Computed values

SnGe₂SiO₈ (space group C2, monoclinic) by rigid-ion Morse (force field) -> atomic volume 20.1 Å3/atom
A-type gadolinium sesquioxide, -3% uniaxial strain parallel to [1-100] by rigid-ion Morse (force field) -> total energy per atom referenced to zero strain -3.626 meV atom⁻¹, longitudinal stress in uniaxial tension (+) or compression (−) 1.565 GPa
SrAg₄PbO₄ (space group C2, monoclinic) by HSE06 hybrid DFT -> calculated electronic band gap 2.90 eV
HfSiO4 (space group Cmmm) by SevenNet-l3i5+D3(BJ) (machine-learned potential) -> heat of formation -3.01 eV/atom; vs measured: HfSiO4 (I41/amd): formation enthalpy -2050 kJ/mol, or -3.542 eV/atom (powder, 298 K, drop solution calorimetry)
RuAs₄ (space group P2₁/c, monoclinic) by PET-MAD-S 1.6 (machine-learned potential) (remark: without LO-TO splitting) -> ω_max(Γ) 278 cm⁻¹
CSi₂O₆ (space group C2, monoclinic) by rVV10 -> heat of formation -2.22 eV/atom
MnCo₆Ni₅ (space group P3m1, trigonal) by PET-OMat-S (machine-learned potential) -> G_VRH 91.58 GPa, polycrystalline Young's modulus (Hill) 231.0 GPa, C11 300.4 GPa, C12 112.0 GPa, C13 73.26 GPa, C33 332.0 GPa
PbCaHf2O6 (space group P4/mmm) by r2SCAN meta-GGA (remark: doubtful) -> length of lattice vector c 8.217 Å
ZnCdAl₄Se₈ (space group C2, monoclinic) by DFT (PBEsol) (remark: doubtful) -> harmonic mean of the directional hole effective masses 0.405 m_0
ordered AlP₀.₅Sb₀.₅ (space group P3m1, trigonal) by PET-OMAD-S (machine-learned potential) -> G_VRH 30.28 GPa, polycrystalline Young's modulus (Hill) 78.24 GPa, C11 102.6 GPa, C12 44.73 GPa, C13 35.86 GPa, C33 126.5 GPa
In₂Ga₃P₃As₂ (space group Cm, monoclinic) by PET-OMAD-S+D3(BJ) (machine-learned potential) -> heat of formation -0.24 eV/atom
W₂MoReSe₈ (space group P3m1, trigonal), +2% uniaxial strain parallel to [1-100] by PBE+D3(BJ) -> atomic volume 19.9 Å3/atom